Compound	Symmetry	System	Functional	Remark	Result	measured
orthorhombic Sn3MgO4	#38	freestanding sheet, layer number N = 1	PBE+D3(BJ)	-	nearest-neighbor distance averaged over all atoms 2.111 Å; vertical distance between the top and bottom atoms 2.407 Å; cell parameter a 3.892 Å; cell length b 7.643 Å	-
NbW4	I4/mmm	(110) surface, 6.7 Å film	DFT (r2SCAN)	-	work function Φ 4.8 eV	-
HfNbZr2Ti2N6	Pm	V substituting for Zr (site 1 of 2), 1 in 4	DFT (PBEsol)	-	cell parameter a 4.384 Å; cell length b 4.383 Å; lattice constant c 6.912 Å; average distance from the dopant site to its 6 nearest neighbors 2.143 Å; volumetric strain based on volume per atom -2.606 %	-
orthorhombic MgZn2O3	#44	(010) facet, film 14.7 angstroms in thickness	SevenNet-l3i5+D3(BJ) (machine-learned potential)	-	surface energy γ 1.2 J/m^2	-
Hf2Zr3S10	-	chlorine at the sulfur position (Cl_{S}) (site 2 of 5) in a sheet, 1 of 20 replaced	r²SCAN+D3(BJ)-ATM	doubtful: it includes the strain energy of another functional's geometry	energy of substitution -0.2 eV	-
hexagonal Li3Mg3Hg2	#187	aluminum at the mercury position (Al_{Hg}) (site 2 of 2), 1 of 6 replaced	DFT (PBEsol)	doubtful	electronic density of states near the Fermi level (within about 0.4 eV) 0.338 states/eV per atom	-
InGaS3	R32	-	HSE06@PBE	-	calculated band gap 1.3 eV	InGaS3 (P61): band gap 2.73 eV (imaging spectroscopic ellipsometry)
orthorhombic MgZnLa4O8	#65	-	SevenNet-l3i5 (machine-learned potential)	-	enthalpy of formation -3.0 eV atom⁻¹	-
monoclinic Y2AlSi2	#12	zinc at the silicon position (Zn_{Si}), 1 of 14 replaced	DFT (r2SCAN)	-	electronic density of states near the Fermi level (within about 0.4 eV) 0.448 states/eV per atom	-
orthorhombic ZrTiSi4	#38	(010) facet, film 7.1 angstroms in thickness	optB88-vdW	-	calculated band gap 0.0 eV	-
hexagonal titanium disulfide	#194	freestanding sheet, layer number N = 1	DFT (LDA)	-	calculated band gap 0.6 eV	TiS2 (P-3m1): band gap 1.0 eV (film, 1 layer, ARPES)
Hf4ZrS10	-	freestanding sheet	DFT (PBEsol)	-	cell parameter a 6.233 Å; cell length b 17.99 Å; vertical distance between the top and bottom atoms 2.896 Å	-
monoclinic ScZrGa2Ge2	#5	hafnium at the scandium position (Hf_{Sc}), 1 of 6 replaced	DFT (r2SCAN)	-	cell parameter a 3.874 Å; cell length b 13.95 Å; lattice constant c 3.962 Å; average distance from the dopant site to its 12 nearest neighbors 2.970 Å; volumetric strain based on volume per atom -0.116 %	-
marcasite-type OsP2	Pnnm	-	DFT (r2SCAN)	-	V/N 15 Å^3/atom	volume 14.64 Å³/atom (diffraction)
tetragonal Ba2SnTiO6	#123	-	DFT (PBE)	-	V/N 14 Å^3/atom	-
trigonal Au3Cu2BiIn2Sn	#156	-	PET-OMAD-S (machine-learned potential)	-	largest normal-mode wavenumber at the simulation cell's Brillouin-zone center 167.1 cm^-1	-
orthorhombic SnSi5	#44	-	DFT (PBEsol)	without LO-TO splitting	highest-frequency Γ mode without LO–TO splitting 497 cm^-1	-
rhombohedral GaVC2	#160	germanium at the vanadium position (Ge_{V}), 1 of 7 replaced	DFT (PBE)	-	cell parameter a 3.307 Å; lattice constant c 15.87 Å; average distance from the dopant site to its 4 nearest neighbors 2.014 Å; volumetric strain based on volume per atom 0.679 %	-
TiAl4	-	(001) film, about 10 Å thick ({310} on the underlying cubic axes), with Ga for the outermost Al	PBE+rVV10L	-	electronic density of states near the Fermi level (within about 0.2 eV) 0.647 states/eV per atom	-
monoclinic H2InCrO4	#6	tin at the indium position (Sn_{In}), 1 of 4 replaced	DFT (PBE)	-	cell parameter a 4.531 Å; cell length b 3.173 Å; lattice constant c 5.175 Å; average distance from the dopant site to its 6 nearest neighbors 2.239 Å; volumetric strain based on volume per atom 1.496 %	-
Al4Se3S	P3m1	As substituting for S, 25% As	PBE+D3(BJ)	-	cell parameter a 3.719 Å; lattice constant c 15.96 Å; average distance from the dopant site to its 3 nearest neighbors 2.412 Å; volumetric strain based on volume per atom 0.558 %	-
rocksalt hafnium nitride	-	(001) facet, film 11.3 angstroms in thickness	WC	doubtful: it includes the strain energy of another functional's geometry	surface energy γ 1.7 J/m^2	-
FeAs2	Pnnm	(100) surface, 15.8 Å film	rev-vdW-DF2	doubtful	work function Φ 4.9 eV	-
PtS2	-	sheet	revTPSS	-	E_vac − E_VBM 6.4 eV	-
orthorhombic Ba3ZrTi2O9	#35	neutral barium vacancy (V_{Ba}) (site 2 of 2), pure-element reservoirs, 30-atom supercell	DFT (PBEsol)	-	formation energy E_f 8.9 eV	-
monoclinic Cd2ZnS3	#5	(100) facet, film 18.0 angstroms in thickness	DFT (PBE)	-	electron affinity (EA) 4.1 eV	-
monoclinic sodium cuprate(III)	#12	-	DFT (PBE)	-	cell parameter a 6.665 Å; cell length b 2.771 Å; lattice constant c 6.121 Å; ρ_calc 4.032 g cm⁻³; nearest-neighbor distance averaged over all atoms 1.992 Å; lattice parameter β (conventional cell) 120.3 deg	a = 6.351, b = 2.747, c = 6.103 Å (powder, time-of-flight neutron diffraction, on the paper's own axes)
MnP-type zirconium monotelluride	-	(100) facet, film 11.1 angstroms in thickness	WC	-	electronic density of states near the Fermi level (within about 0.2 eV) 0.833 states/eV per atom	-
hexagonal TiMoCo6	#187	neutral cobalt vacancy (V_{Co}) (site 1 of 2), 24 atoms/cell	r²SCAN+rVV10	doubtful	electronic density of states near the Fermi level (within about 0.4 eV) 0.885 states/eV per atom; degree of spin polarisation around EF -38.67 %; net μ_spin per cell 10.45 Bohr magnetons; largest atomic spin magnetic moment 1.226 Bohr magnetons	-
TaMo2ReS8	Pmm2	-	r²SCAN+D3(BJ)	-	cell parameter a 3.236 Å; cell length b 11.97 Å; lattice constant c 5.558 Å	-
trigonal SiMoN2	#156	-	MS2	-	electronic density of states near the Fermi level (within about 0.4 eV) 0.126 states/eV per atom	-
Ni2GeSi	Pmm2	(110) surface, 9.0 Å film	DFT (PBEsol)	-	nearest-neighbor distance averaged over all atoms 2.317 Å; extent of the slab's atomic coordinates along the surface normal 7.099 Å; shortest nearest-neighbor distance 2.264 Å	-